First-principles data

MS1 predicts that monoclinic ScAgV₂O₇ [C2, #5] (uniaxial strain ∥ [100]: -1.6%) has a calculated E_gap of 2.17 eV. HSE12 gives orthorhombic PbCd₄Se₅ [Imm2, #44] a calculated E_gap of 2.15 eV. HSE06 gives KNaPuCl6 [Cm] a calculated E_gap of 3.20 eV. rVV10 predicts that YPdAl5 [P4/mmm] (-0.5% uniaxial strain along [100]) has a calculated E_gap of 0.00 eV. rVV10 predicts that cubic SnTe₂ [Pa3̄, #205] (cubic FeS2 (pyrite) type input geometry) has a calculated E_gap of 0.00 eV. DD-r2SCANH predicts that C6H2Br2N2O [P212121] (at 4 GPa) has a calculated E_gap of 3.48 eV. PBEsol predicts that Na2ThSb2 [P-3m1] has a calculated E_gap of 0.86 eV. rSCAN predicts that tetragonal Sr₂TaO₄ [I4/mmm, #139] has a calculated E_gap of 0.00 eV. QSGW predicts that Th3P4-type Hf₃N₄ has a calculated E_gap of 2.06 eV. Experiment gives it a band gap of 1.8 eV (at an unstated temperature, by x-ray absorption and emission). PBEsol gives La3Ni2N6 [I4/mmm] (at 1.5 GPa) a calculated E_gap of 0.00 eV. HSE03 predicts that cubic W₃Au [Pm3̄n, #223] has a calculated E_gap of 0.00 eV. LDA predicts that triclinic C₁₄H₄Br₁₀ [P1̄, #2] (pressure: 2 GPa) has a calculated E_gap of 2.30 eV. LDA predicts that tetragonal Mo₂Ni [I4/mcm, #140] ((001) in-plane biaxial strain of -1.6%) has a calculated E_gap of 0.00 eV. HSE06+D3(BJ) gives triclinic C₁₀H₁₀Br₂CdN₆O₂ [P1̄, #2] a calculated E_gap of 3.31 eV. HSEsol predicts that TaZnPd6 [P-6m2] has a calculated E_gap of 0.00 eV. PBEsol predicts that hexagonal In₅C₃N [P6₃mc, #186] has a calculated E_gap of 0.00 eV. PBEsol predicts that monoclinic W₄CuAgGa₂ [Pm, #6] ((001) in-plane biaxial strain of +3%) has a calculated E_gap of 0.00 eV. r2SCAN-L predicts that tetragonal Fe₅Si₇ [I4mm, #107] (-3% biaxial (001) strain at constant perpendicular cell length) has a calculated E_gap of 0.00 eV. r2SCAN gives orthorhombic Ag₃BiSe₄ [Amm2, #38] a calculated E_gap of 0.00 eV. HSE06 gives tetragonal Mg₂PbZn₂Te₅ [I4̄m2, #119] a calculated E_gap of 1.64 eV. vdW-DF-cx gives Sc3AuGa3Ge2 [P-62m] a calculated E_gap of 0.00 eV. HSE06 gives orthorhombic Hf₄CO [Cmmm, #65] a calculated E_gap of 0.00 eV. HSE06 gives orthorhombic NbWRu₂Co₂ [Imm2, #44] a calculated E_gap of 0.00 eV. r2SCAN predicts that ferberite (FeWO₄) has a calculated E_gap of 0.00 eV.